Simulation summary

Compound, Symmetry, Case, Method, V/N [Å³/atom], experiment
orthorhombic YIn₄N₅, Pnma, -, DFT-r2SCAN, 15.7, -
ReMn, Pmc21, -, DFT-r2SCAN, 14.2, -
cubic NiSi₃, Pm-3m, -, DFT-r2SCAN, 13.9, -
NiCu6Sn, C2/m, -, DFT-r2SCAN, 12.6, -
monoclinic Ag₅BiSeS₃, P2₁, -, r2SCAN+rVV10, 21.0, -
Pd2HfO5, P2/m, -, DFT-r2SCAN, 11.8, -
brannerite-type MnV2O6, C2/m, -, r2SCAN+U, 11.3, volume 11.39 Å³/atom (diffraction)
ZrTaMn4, R3m, -, DFT-r2SCAN, 15.4, -
orthorhombic GaO, Pbca, nonmagnetic calculation, DFT-r2SCAN, 14.3, -
orthorhombic TiCrSi₂, Immm, -, DFT-r2SCAN, 13.5, -
monoclinic YBiO₄, P2/c, -, DFT-r2SCAN, 13.2, -
orthorhombic Sr₂Y₂O₅, Pnma, -, DFT-r2SCAN, 16.9, -
monoclinic YMnBO₅, C2/c, -, r2SCAN+U, 9.7, -
NbMoMn3P5, P-6m2, -, r2SCAN+rVV10, 14.1, -
monoclinic LaYGa₂O₆, C2/c, -, DFT-r2SCAN, 14.0, -
monoclinic BaCoTe₃, P2₁/c, -, DFT-r2SCAN, 31.5, -
Sc3Se5, P-1, -, r2SCAN+rVV10, 24.6, -
orthorhombic V₃Fe₅Zn₂, Cmmm, -, DFT-r2SCAN, 12.7, -
Zr2WSe7, Pm, -, r2SCAN+rVV10, 22.4, -
MoNi2Si2, I4/mmm, -, DFT-r2SCAN, 11.9, -
Ca2Ga(CN2)2N, Cmc21, -, DFT-r2SCAN, 13.4, -
tetragonal FeB₂, I4₁/amd, -, DFT-r2SCAN, 7.9, FeB2 (P6/mmm): volume 8.12 Å³/atom (diffraction)
cubic Sn₅Te₄, P-43m, -, r2SCAN+rVV10, 33.7, -
rhombohedral TiTaO₃F₃, R3, -, DFT-r2SCAN, 14.2, -